DFT results

At the r2SCAN+D3(BJ) level, monoclinic bismuth tantalum selenide (BiTaSe₄) in C2/m shows a density of states within about 0.2 eV of the Fermi energy of 0.112 states/eV per atom. According to WC, tetragonal uranium cobalt germanide (UCo₂Ge₂) in I4/mmm (remark: doubtful: the cells may be in different spin or electronic states, so their differences needn't come from the stated change) has a density of states within about 0.2 eV of the Fermi energy of 2.734 states/eV per atom and a maximum local spin moment of 0.000 μB. According to OFR2, tetragonal Sc₅GeTe₄ in I4/m ([100], [001] shear strain component = +4.5%) has a density of states within about 0.2 eV of the Fermi energy of 0.642 states/eV per atom. At the r²SCAN level, monoclinic tin selenide (Sn₃Se₄) in C2/m ((001) plane strained biaxially by -1%) shows a density of states within about 0.2 eV of the Fermi energy of 0.373 states/eV per atom, an energy difference ΔE with respect to the unstrained lattice of 1.206 meV/atom and an average in-plane stress (tensile positive) of -0.671 GPa. At the optB88-vdW level, tetragonal Sc-Ti-In compound ScTi₄In₅ in P4/mmm shows a density of states within about 0.2 eV of the Fermi energy of 0.884 states/eV per atom and a maximum local spin moment of 0.000 μB. At the r²SCAN level, tetragonal Y-Zr-Ir compound Y₂ZrIr₃ in P4/mmm ((001) plane strained biaxially by +1%) (remark: doubtful) shows a density of states within about 0.2 eV of the Fermi energy of 0.520 states/eV per atom and an energy difference ΔE with respect to the unstrained lattice of 2.958 meV/atom. According to vdW-DF3-opt2, LaVGeN in P4/nmm has a density of states within about 0.2 eV of the Fermi energy of 0.447 states/eV per atom. According to mBEEF, orthorhombic Mn-Cu-Al compound Mn₄Cu₃Al in Immm (at 12 gigapascals) has a density of states within about 0.2 eV of the Fermi energy of 0.656 states/eV per atom. At the GGA-PBEsol level, hexagonal LaB₄C₄ in P6̄m2 ((0001) plane strained biaxially by -1.2%) shows a density of states within about 0.2 eV of the Fermi energy of 0.373 states/eV per atom, an energy difference ΔE with respect to the unstrained lattice of 6.757 meV/atom and an average in-plane stress (tensile positive) of -6.952 GPa. According to GGA-PBEsol, orthorhombic Mn-Fe-Pt-Co compound MnFe₅PtCo in Amm2 has a density of states within about 0.2 eV of the Fermi energy of 0.799 states/eV per atom, a spin polarisation of the electronic states near the Fermi level of 10.94 % and a maximum local spin moment of 2.860 μB. At the r²SCAN level, orthorhombic Nb-Pt-Pd compound Nb₂PtPd₃ in Pmm2 shows a density of states within about 0.2 eV of the Fermi energy of 0.596 states/eV per atom. According to BEEF-vdW, rhombohedral Sc₄SeTe₂ in R3̄m has a density of states within about 0.2 eV of the Fermi energy of 1.046 states/eV per atom. According to TM, Ti2RuRhCo2Al2 in P-4m2 has a density of states within about 0.2 eV of the Fermi energy of 0.321 states/eV per atom, a spin polarisation of the electronic states near the Fermi level of 87.05 % and a maximum local spin moment of 0.722 μB. At the HSE level, tetragonal V-Mo-Ni compound VMoNi₈ in P4/m (ε_[100] = -1.6%, uniaxial) shows a density of states within about 0.2 eV of the Fermi energy of 0.596 states/eV per atom, an energy difference ΔE with respect to the unstrained lattice of 1.509 meV/atom and a σ (uniaxial, tension positive) of -2.598 GPa. According to LDA (VWN), L12 Fe₃Ga (ε_[111] = -0.75%, uniaxial) has a density of states within about 0.2 eV of the Fermi energy of 0.652 states/eV per atom, an average v_F of 2.559 10⁵ m/s, a spin polarisation of the electronic states near the Fermi level of 4.15 % and a maximum local spin moment of 2.256 μB. As measured, unstrained Fe3Ga (Fm-3m) has an ordered moment of 2.5 μB (for Fe). According to SCAN, rhombohedral vanadium aluminum carbide in R3m has a density of states within about 0.2 eV of the Fermi energy of 0.525 states/eV per atom and an average v_F of 3.353 10⁵ m/s.